With MACE-MPA-0 (machine-learned potential), we obtain for SnGeO4 in Immm an energy relative to the Cmmm order of -1.846 meV/atom.
With DFT-PBE, we obtain for ZnSiN2 in R3m an elastic constant C13 of 80.60 GPa, an elastic constant C33 of 338.1 GPa and an elastic constant C44 of 78.74 GPa.
With DFT-PBEsol, we obtain for FeKBr4 in P4/mmm a computed band gap of 0.25 eV.
Calculations on Pb2ZrTiO6 in I4mm with DFT-PBEsol yield a computed band gap of 2.14 eV.
With DFT (r2SCAN), we obtain for rock-salt VN in Fm-3m a volume of 8.7 Å³ per atom. As measured, it has a volume of 8.82 Å³/atom (293 K, diffraction).
Calculations on BiRuSc2O6 in R3 (+1.5% (0001) biaxial strain) with DFT-PBE yield a lattice constant a of 5.560 Å, a lattice constant c of 14.47 Å, a density of 6.378 g/cm³, a mean distance to the nearest neighbour of 2.093 Å, a shortest distance from Sc to its first shell of neighbours of 2.076 Å and a longest distance from Sc to its first shell of neighbours of 2.254 Å.
Calculations on Pb3SnCs4Br12 in Im-3m with LAK yield a computed band gap of 1.95 eV.
With DFT-PBEsol, we obtain for Nb3Ru3SnGeSi2 in Pm a formation energy of -0.29 eV per atom.